DFT results

compound & space group & case & method & remark & result & experimental value \\
\hline
Hf3PtS8 & - & neutral Pt-on-Hf antisite (site 1 of 2) in a sheet, 36-atom cell & optPBE-vdW & - & EA 5.1 eV & - \\
CaLaAgSe3 & P21/m & neutral Ag vacancy, 24-atom cell, from the pure elements & r²SCAN+D4 & doubtful: it includes the strain energy of another functional's geometry & E_f 0.9 eV & - \\
Fe2CoPt3 & Cmmm & (010) surface, 5.7 Å film & PBEsol+DMFT & - & largest lasting magnetic moment of any d shell in the paramagnetic regime 2.928 μ_B; largest instantaneous d-electron local moment 3.049 μ_B & - \\
chromium disulfide & R3m & atomically thin sheet, 1L & r²SCAN+D3(BJ) & - & EA 5.1 eV & - \\
CsRb2Au3As2 & C2/m & - & DFT (LDA) & - & theoretical band gap 1.2 eV & - \\
MnCoTe2 & P-4m2 & atomically thin sheet, 1L & DFT (LDA) & - & DOS near EF (about ±0.2 eV) 0.964 states/eV per atom & - \\
tetragonal Pt3Al & P4/mbm & substitutional Co on the Al site, 1/8 substitution & optB88-vdW & doubtful & total spin moment per cell 3.178 μ_B & - \\
chalcopyrite silver indium disulfide & I-42d & substitutional Rh on the Ag site, 25% Rh doping & hybrid DFT (HSE06) & - & theoretical max. energy gap near EF 0.612 eV; theoretical energy separation between the highest filled and lowest empty states 0.612 eV; total spin moment per cell 2 μ_B; largest atomic spin magnetic moment 1.476 μ_B & undoped AgInS2 (chalcopyrite, I-42d): band gap 1.9 eV \\
GdNi2Al5 & C2/m & - & DFT-PBEsol & - & volume per atom 16 A^3/atom & - \\
B19′ PdTi & - & - & MACE-MPA-0 (machine-learned potential) & doubtful & volume per atom 16 A^3/atom & PdTi (Pm-3m): volume 16.08 Å³/atom (diffraction) \\
In2Al3P5 & R3m & - & DFT (r2SCAN) & - & conduction-band effective mass 0.36 m_0 & - \\
Mg3RhZn8 & R3m & - & DFT-PBEsol & - & E_f -0.2 eV atom⁻¹ & - \\
Sr4GaBi & C2/c & - & DFT (r2SCAN) & - & DOS near EF (about ±0.4 eV) 0.615 states/eV per atom & - \\
La2Y6AgAu3 & I4mm & - & DFT-PBEsol & - & E_f -0.5 eV atom⁻¹ & - \\
Li2MgZnN2 & R3m & - & r²SCAN+D3(BJ) & - & theoretical max. energy gap near EF 1.940 eV; theoretical energy separation between the highest filled and lowest empty states 1.940 eV & - \\
Sc2IrCo & Fm-3m & (110) surface, 4.4 Å film & PBEsol+SOC & - & total magnetic moment per atom 0.0 μB per atom & - \\